Computed values

HISS gives CuSiPS (#160) a calculated bandgap energy of 1.29 eV.

r²SCAN0+SOC predicts that TiNBr (titanium nitride bromide) (#166) has a calculated bandgap energy of 2.24 eV.

HSE06 gives GaInSTe (#6) (+2% (001) biaxial strain, out-of-plane dimension fixed) a calculated bandgap energy of 1.57 eV.

SCAN gives RuTaLiGe (#216) a calculated bandgap energy of 0.84 eV.

LDA gives AuGeP (#160) a calculated bandgap energy of 0.00 eV.

HSE12 gives LaAg₂As₂ (#164) (cell parameters taken from Mg₂LaAs₂) a calculated bandgap energy of 0.00 eV.

HSE06 gives Bi₂Zr₃ (#166) a calculated bandgap energy of 0.00 eV.

optB88-vdW predicts that Ga₂Ta₂ScHf (#74) has a calculated bandgap energy of 0.00 eV.

HISS gives HgMn₂MgTe₄ (#6) (remark: not the ground state) a calculated bandgap energy of 1.49 eV.

M11 gives MoN₂ (molybdenum dinitride) (#187) (biaxially strained by +0.75% in the (0001) plane) a calculated bandgap energy of 5.06 eV.

B3PW91 predicts that ZnMgSe₂ (#31) has a calculated bandgap energy of 2.68 eV.

MN12-SX gives GaAs (gallium monoarsenide) a calculated bandgap energy of 1.23 eV. Experimentally, it has a band gap of 1.42 eV (cubic, direct).

HSE06+D3(BJ) gives MgGeN₂ (magnesium germanium nitride) (#160) a calculated bandgap energy of 1.53 eV. As measured, MgGeN2 (Pna21) has a band gap of 4.28 eV (film, optical transmittance).

HSE06 gives ZrAl₂ (zirconium dialuminide) (#191) (-4.5% strain along the [11̄00] axis, no transverse cell relaxation) a calculated bandgap energy of 0.00 eV. In the lab, unstrained ZrAl2 (P63/mmc) shows a band gap of 0 eV (a metal, no gap).

vdW-DF-cx predicts that Al₃In₅P₈ (#8) has a calculated bandgap energy of 1.45 eV.

HISS+SOC predicts that Ru₃LuB (#221) (cell parameters taken from HfRu₃B) has a calculated bandgap energy of 0.00 eV.

HSE06 gives Fe3AlSi2 (P4/mmm) a calculated bandgap energy of 0.00 eV.

HSEsol predicts that Au₂Pd₃Mg (#164) has a calculated bandgap energy of 0.00 eV.

PBEsol predicts that Ga₄Te₃Se₃ (#1) has a calculated bandgap energy of 1.07 eV.

HSE06 predicts that half-Heusler GaPtTa has a calculated bandgap energy of 1.65 eV.

HSE06 predicts that PbNi₃ (#139) has a calculated bandgap energy of 0.00 eV.

HISS predicts that RhRu₂ (#139) has a calculated bandgap energy of 0.00 eV.

HSE06 gives ULi₃O₄ (#139) a calculated bandgap energy of 3.41 eV.

PBEsol predicts that Hf5ZrO6 (P-6) (+1.5% shear strain between [1-100] and [0001]) has a calculated bandgap energy of 0.00 eV.